Calculated properties

TlCuSe in Pnma, orthorhombic by HSE06 hybrid DFT -> theoretical band-gap energy 0.94 eV [measured: TlCuSe (P4/nmm): band gap = 0.56 eV (polycrystal, doped, Arrhenius fit of Hall carrier density)]
Bi8GaB23S48 in P1, triclinic by HSE06 hybrid DFT -> theoretical band-gap energy 2.97 eV
ordered BiI0.5Cl0.5 in C2/m, monoclinic by HSE06 hybrid DFT -> theoretical band-gap energy 1.24 eV
double perovskite Ba2MgUO6 by HSE06 hybrid DFT -> theoretical band-gap energy 3.94 eV
Li4CaSn4Te7 in P2_1/m, monoclinic by HSE06 hybrid DFT -> theoretical band-gap energy 0.82 eV
CaAl2C2 in P-3m1 by HSE06 hybrid DFT -> theoretical band-gap energy 1.59 eV
Na2Li2CaP2 in R-3m, rhombohedral, start: r²SCAN by GW (G0W0@r²SCAN) -> theoretical band-gap energy 2.44 eV
Sr(BrO3)2 in Fdd2, orthorhombic by G0W0 with spin-orbit coupling -> theoretical band-gap energy 7.48 eV